Simulation summary

compound; symmetry; system; method; result; observed
CaSnN2; No. 166; start: r²SCAN; GW (G0W0@r2SCAN); calculated Eg 2.95 eV; band gap 2.3 eV (UV-vis diffuse reflectance)
WIrSi; Pnma; -; r²SCAN; "density ρ 15.83 g/cm³; decomposition energy (negative if stable) 91 meV per atom; total DOS at the Fermi energy 0.17 per eV per atom"; -
yttrium digermanate; No. 12; -; G0W0@r2SCAN (with r2SCAN's spin-orbit coupling added); "calculated lowest direct energy gap at the G0W0 level including spin–orbit interaction 6.79 eV; calculated offset of the smallest direct gap above the band gap in G0W0 with SOC 0.00 eV"; -
NiAg6Au17; Immm; -; r²SCAN; calculated Eg 0.00 eV; -